At the WC level, LiTiRhPb [F-43m] (+1% uniaxial strain along [001], other dimensions held) shows a computed minimum direct band gap of 1.335 eV. At the rVV10 level, Hf2TiS3Se3 [P3m1] shows a volume of 23.2 Å³/atom. According to SevenNet-0 (machine-learned potential), CdB2SiO6 [R-3] has a bulk elastic modulus of 141 GPa. At the rVV10 level, Zr2SSe2Te [P3m1] (on the lattice of Sn2SSe2Te) shows a lowest zone-center optical phonon frequency (negative if imaginary) of 23.48 cm⁻¹. At the MACE-MPA-0 (machine-learned potential) level, SrLa2AlC [P4/mmm] shows a stiffness matrix element C44 of 30.38 GPa, a VRH Poisson's ratio of 0.250, an isotropic aggregate VP of 4.323 km/s, a vt (polycrystal) of 2.497 km/s and an elastic-constant Debye temperature TD of 272.3 K. According to r2SCAN meta-GGA, Ca2AuAs [Fm-3m] (on the lattice of Ca2AuSb) has a mean nearest-neighbour distance of 3.243 angstrom and an avg. NN distance at the As site (8 neighbors) of 3.243 angstrom. At the HSE06 hybrid DFT level, FrK4Br5 [Immm] (+2.4% uniaxial strain along [010]) shows a computed band gap of 5.26 eV. According to AM05, WRhPt [Imm2] has a volume of 14.5 Å³/atom. At the r2SCAN meta-GGA level, Ba2Ti3MnAs4O2 [Fmmm] (remark: doubtful) shows a volume of 20.0 Å³/atom. According to HSE06 hybrid DFT, Ba2AuSb [P4/mmm] has a DOS within ~0.2 eV of EF of 0.246 states/eV per atom and an average Fermi velocity of 6.149 10⁵ m/s. At the rev-vdW-DF2 level, Ba2PdAuP2 [P-6m2] (at 6 GPa) (remark: doubtful: the average over energy may be far from the value at the Fermi level itself, and can even change the other way) shows a DOS within ~0.2 eV of EF of 0.223 states/eV per atom. According to DFT-LDA, MoPt2Co [P4/mmm] has a volume of 13.6 Å³/atom. According to r2SCAN meta-GGA, NaMnSb [P4/nmm] (-1.5% uniaxial strain along [100]) has a maximum zone-centre vibrational frequency of the computational cell of 208.7 cm⁻¹, a maximum site-projected spin moment of 4.388 μB, an E_strain of 1.064 meV/atom and an axial stress under uniaxial loading (tensile positive) of -0.860 GPa. Experimentally, unstrained NaMnSb (P4/nmm) has an ordered moment of 4.08 μB (powder, for Mn, 24 K, neutron diffraction). At the DFT (PBEsol) level, Ru3P2 [P-3m1] shows a ΔEf of -0.54 eV/atom. According to r2SCAN meta-GGA, NiWO4 [P2/c] (-2% biaxial strain in the (001) plane) (remark: not the ground state) has a volume of 10.3 Å³/atom. Experimentally, unstrained NiWO4 (P2/c) has a volume of 10.65 Å³/atom (diffraction). According to HSE06 hybrid DFT, BaSr5SPo3Te2 [Cm] has a volume of 37.9 Å³/atom.